Calculated properties

SnPbGe2Si8 (space group P1)
functional: HISS
calculated band gap: 0.9 eV

trigonal Sc2InN3 (scandium indium nitride) (space group P-3m1), -3.6% equibiaxial strain in (0001)
functional: LAK
calculated band gap: 1.3 eV

cubic Zr-Ga compound Zr3Ga (space group Pm-3m), same cell size and shape as Zr3Sn
functional: HSE
calculated band gap: 0.0 eV

tetragonal BeCu2SnTe4 (beryllium copper tin telluride) (space group I-4), uniaxial strain ε = -0.8% along [100]
functional: HSE
calculated band gap: 0.9 eV

cubic Ag3AsO4 (space group P-43n)
functional: HSE
calculated band gap: 1.3 eV
lab value: band gap = 1.55 eV (powder, diffuse reflectance)

trigonal TaNb2Si3C6 (space group P3m1), same cell size and shape as TaTi2Si3C6
functional: MN12-SX
calculated band gap: 0.0 eV

hexagonal Zr-Au-Cu compound Zr3Au3Cu2 (space group P-62m)
functional: HSE
calculated band gap: 0.0 eV

hexagonal Mn-Pt compound Mn3Pt (space group P63/mmc), same cell size and shape as Mn3Pb
functional: rev-vdW-DF2
calculated band gap: 0.0 eV
lab value: unstrained Mn3Pt (cubic L1_2, Pm-3m): band gap = 0 eV (metallic, no gap)

monoclinic Li2YScS4 (lithium yttrium scandium sulfide) (space group P2/m)
functional: EV93
calculated band gap: 2.0 eV

Cu5Si (space group P-62m), -2% uniaxial strain along [11-20]
functional: r²SCAN
calculated band gap: 0.0 eV

triclinic ordered AgAlSeTe0.5S0.5 (space group P1)
functional: HSE
calculated band gap: 2.3 eV

ScCd3AlO6 (space group R3m), at 12 GPa
functional: r²SCANh
calculated band gap: 1.8 eV

TiPtAl (space group P63/mmc), +1.2% uniaxial strain along [11-20]
functional: r²SCAN
calculated band gap: 0.0 eV

tetragonal SrCu2SiAs (space group I4mm)
functional: HSE
calculated band gap: 0.0 eV

tetragonal HfPdNi2Ge2 (hafnium palladium nickel germanide) (space group P4mm), +1% equibiaxial strain in (001)
functional: HSE
calculated band gap: 0.0 eV

orthorhombic Ti-Zn-Al compound Ti2ZnAl3 (space group Cmmm)
functional: GGA-PBEsol
calculated band gap: 0.0 eV